Calculated properties

Compound & Symmetry & System & Method & Volume [Å³/atom] & lab value \\
\hline
CoNi3Al4 & R-3m & (0001)-plane biaxial strain: -1.5% & PBE & 11.8 & - \\
W3Ag & P2/m & - & EAM (force field) & 16.7 & - \\
hcp Mg & P63/mmc & 1.5 GPa & MEAM (force field) & 22.3 & Mg (P63/mmc) at ambient pressure: volume 23.79 Å³/atom (diffraction) \\
CaGa4O7 & C2/c & - & PBE & 14.1 & volume 13.36 Å³/atom (diffraction) \\
MnFe3Pt2Pd2 & Pmmm & - & PET-OMat-S (machine-learned potential) & 14.1 & - \\
Ba3CrN3 & P63/m & 5 GPa & PBE & 21.4 & - \\
SrFe2ZrO6 & P4/mmm & 16 GPa & MACE-MPA-0 (machine-learned potential) & 10.8 & - \\
InAl7P5As3 & Cm & - & GFN1-xTB (tight binding) & 22.0 & - \\
MgZn13 & Fm-3c & - & PBEsol & 15.4 & - \\
Al2SiO5 & C2/c & - & PET-OMat-S (machine-learned potential) & 8.7 & Al2SiO5 (P-1): volume 9.17 Å³/atom (diffraction) \\
ordered PbSe0.5Te0.5 & P2/m & P4/mmm-ordered & MACE-MPA-0 (machine-learned potential) & 33.0 & - \\
CuAgInSn & P3m1 & (10-10)-plane biaxial strain: +2% & PBEsol & 21.1 & - \\